Q: What does r2SCAN meta-GGA give for V6SiAs (Pm-3)?
A: The electron-phonon coupling constant λ is 1.463 and the electrons' mean free path at 300 K is 1.651 nm.

Task: estimate the r2SCAN meta-GGA result for MgC2 (magnesium dicarbide) (P6/mmm, No. 191) (fixed MgB2 cell).
Answer: density of states within about 0.2 eV of the Fermi level 0.410 states/eV per atom, mean Fermi velocity 7.709 10⁵ m/s, Drude plasma energy (mean over directions) 8.927 eV, Drude plasma energy (in the basal plane) 10.39 eV, Drude plasma energy (along c) 4.809 eV and resistivity times mean free path, ρλ (mean over directions) 5.471 10⁻¹⁶ Ω m²

Q: What does r2SCAN meta-GGA give for Ni3InSnSe2 (R-3m)?
A: The volume is 17.1 Å³/atom.

Task: estimate the r²SCAN+rVV10 result for Si3GeTe4I4 (P1) (-2.25% biaxial strain in the (010) plane, other dimensions held).
Answer: calculated band gap 0.95 eV

As measured, unstrained Ag3Sn (Pmmn) has a volume of 18.49 Å³/atom (diffraction).
Q: What does HSE06 hybrid DFT give for orthorhombic Ag3Sn (+1.5% uniaxial deformation along [010])?
A: The volume is 19.2 Å³/atom.

Experiment gives CoB (Pnma) a volume of 7.86 Å³/atom (diffraction).
Q: What does vdW-DF-cx give for CoB (cobalt monoboride) (Cmcm, No. 63)?
A: The volume is 7.7 Å³/atom.

Task: estimate the rev-vdW-DF2 result for GeO4Ti (I-4m2, No. 119) (under biaxial strain of +2.4% in the (001) plane).
Answer: energy relative to the unstrained cell 10.17 meV/atom and mean in-plane stress, positive in tension 5.858 GPa

Q: What does PET-MAD-S 1.6 (machine-learned potential) give for Se5Sn2 (C2/m, No. 12)?
A: The volume is 30.3 Å³/atom.

Task: estimate the GGA-PBEsol result for NbRu7 (Cmm2).
Answer: lowest optical phonon at the zone centre (negative if imaginary) 127.5 cm⁻¹, electron-phonon coupling constant λ 0.550 and electrons' mean free path at 300 K 4.529 nm

Q: What does GGA-PBEsol give for Mg2Hg2SSe3 (P3m1) (-2% biaxial strain in the (10-10) plane)?
A: The energy relative to the unstrained cell is 4.347 meV/atom and the mean in-plane stress, positive in tension is -1.289 GPa.

Q: What does r2SCAN meta-GGA give for Ba2BiNbO6 (R-3) (-2% biaxial strain in the (0001) plane)?
A: The strain normal to the (0001) plane is 2.274 %.

Q: What does r2SCAN meta-GGA give for Pd2AuIn3 (P-3m1)?
A: The density of states within about 0.2 eV of the Fermi level is 0.263 states/eV per atom.

Q: What does PBEsol+SOC give for CN4Ta2Ti3 (P3m1, No. 156)?
A: The density of states within about 0.2 eV of the Fermi level is 0.597 states/eV per atom, the largest spin moment on one atom is 0.378 μB and the largest orbital moment on one atom, in size is 0.007 μB.

Task: estimate the AM05 result for rock-salt zirconium mononitride (sheared by +4.5% between the [001] and [110] axes) (remark: doubtful).
Answer: energy relative to the unstrained cell 7.969 meV/atom

Task: estimate the PET-MAD-S 1.6 (machine-learned potential) result for GeNiTi (Pnma, No. 62).
Answer: volume 13.8 Å³/atom

Q: What does r2SCAN meta-GGA give for LaHfRh2 (P4/mmm)?
A: The lattice constant a is 3.279 Å, the lattice constant c is 7.369 Å, the density is 10.96 g/cm³ and the mean distance to the nearest neighbour is 2.867 Å.

Q: What does GGA-PBEsol give for CGe3PbSi2Sn (Cm, No. 8)?
A: The lowest optical phonon at the zone centre (negative if imaginary) is 22.81 cm⁻¹.

Task: estimate the rVV10 result for PbSeTe2Zn2 (P3m1, No. 156).
Answer: volume 26.4 Å³/atom

Q: What does optB88-vdW give for CuIrTi4 (P4/mmm, No. 123)?
A: The formation energy is -0.42 eV/atom.

Task: estimate the r2SCAN meta-GGA result for AsNV2 (P63/mmc, No. 194).
Answer: volume 11.6 Å³/atom

Q: What does HSE06 hybrid DFT give for CdSe4Sn3 (P4/mmm, No. 123)?
A: The formation energy is -0.43 eV/atom.

Task: estimate the r2SCAN meta-GGA result for antiperovskite InLa3O.
Answer: formation energy -1.60 eV/atom

Task: estimate the GGA-PBEsol result for ScAlO3 (scandium orthoaluminate) (R32, No. 155).
Answer: electron effective mass 1.79 m_e

Task: estimate the GW (G0W0@HSE06) result for ScTaO4 (scandium orthotantalate) (C2/c, No. 15).
Answer: calculated band gap 6.05 eV

Q: What does GGA-PBEsol give for BiBr6Na2Rb (R3, No. 146)?
A: The static dielectric constant is 7.9.

Q: What does HSE06 hybrid DFT give for CsH2KPt (R3m, No. 160) (fixed CsRbPtH2 cell)?
A: The calculated band gap is 3.13 eV.

Q: What does optB88-vdW give for B2NP (P3m1, No. 156) (remark: without LO-TO splitting)?
A: The highest zone-center phonon is 959 cm-1.

Task: estimate the WC result for BaCoRhSb2 (I-4m2, No. 119).
Answer: magnetic moment 0.31 μB/atom

Q: What does AM05 give for AgGe2Rb (P4/mmm, No. 123) (remark: without LO-TO splitting)?
A: The highest zone-center phonon is 407 cm-1.

Task: estimate the N12-SX result for AuCaSbSr (F-43m, No. 216) (remark: without LO-TO splitting).
Answer: highest zone-center phonon 158 cm-1

Q: What does MACE-MPA-0 (machine-learned potential) give for cubic rhenium(VI) oxide (+0.5% uniaxial deformation along [111])?
A: The energy relative to the unstrained cell is 0.176 meV/atom and the uniaxial stress, positive in tension is 0.834 GPa.

Q: What does PET-OMAD-S (machine-learned potential) give for Lu3S2Se (P-3m1, No. 164)?
A: The elastic constant C44 is 54.26 GPa, the Poisson's ratio (Hill average) is 0.348, the longitudinal speed of sound in a polycrystal is 3.619 km/s, the transverse speed of sound in a polycrystal is 1.746 km/s and the elastic Debye temperature is 215.4 K.